Computed values

GeSiO₄ (P2₁/c) | PBEsol0+SOC | computed band gap: 5.91 eV
SiCl4 (I-42m) | LDA | lowest zone-center optical phonon frequency (negative if imaginary): 67.43 cm-1
InAl3P2SbAs (Amm2) | r2SCAN | distance from In to its farthest first-shell neighbor: 2.694 Å
BeHgMnSe3 (Imm2) | PBEsol (remark: not the ground state) | magnetic moment: 0.83 Bohr magnetons per atom
WTa₂Ti (Immm) | PET-OMAD-S (machine-learned potential) | highest Gamma-point phonon wavenumber of the calculated cell: 220.2 cm-1
SrSn2 (I41/amd) | vdW-DF2 | E_f: -0.40 eV per atom
OsO₂ (Pa-3) | r2SCAN (remark: without LO-TO splitting) | top zone-centre optical mode: 629 cm-1; vs expt.: OsO2 (P42/mnm): highest zone-centre phonon 725 cm⁻¹ (single crystal, 295 K, Raman)
SnS₂ (Pnnm), in the unit cell of PbS₂ | optB88-vdW | lowest zone-center optical phonon frequency (negative if imaginary): -91.86 cm-1
BaMgAu2Al2 (P-3m1) | MACE-MPA-0 (machine-learned potential) | C44: 22.98 GPa | Poisson's ratio ν_H in the Hill approximation: 0.293 | longitudinal sound speed in the polycrystalline material: 3.557 km s⁻¹ | v_t (polycrystal): 1.923 km s⁻¹ | θ_D^el: 223.7 K
Al₆InN₇ (R3m), uniaxial strain ∥ [0001]: -0.5% | PBEsol | total (electronic + ionic) dielectric constant: 9.2
Fe₄HfMg (F-43m) | HSE06 | near-Fermi-level density of states (DOS, window half-width ≈ 0.2 eV): 0.518 states/eV per atom | spin polarization P close to the Fermi level: -34.94 % | maximum spin magnetic moment on a single atom: 2.780 Bohr magnetons
BaCrNiAs2 (I-4m2), +3.6% biaxial strain in the (100) plane, other dimensions held | r2SCAN (remark: doubtful) | lowest zone-center optical phonon frequency (negative if imaginary): 65.66 cm-1
NiCoLa₂Ca (Pm) | r2SCAN | near-Fermi-level density of states (DOS, window half-width ≈ 0.4 eV): 0.915 states/eV per atom | highest Gamma-point phonon wavenumber of the calculated cell: 169.6 cm-1 | enthalpy of mixing ΔH_mix from the Cmmm end members CaLa₂Ni₂ and CaLa₂Co₂: 12.79 meV/atom
La6AsP3Se2 (C2), +2.4% biaxial strain in the (100) plane | HSE06 | volume per atom: 28.8 Å^3/atom
Ga₆InP₇ (Imm2) | r2SCAN (remark: doubtful) | electron effective mass m*: 0.32 m0
GaIr₂Y₂ (Immm) | HISS | lowest zone-center optical phonon frequency (negative if imaginary): 88.77 cm-1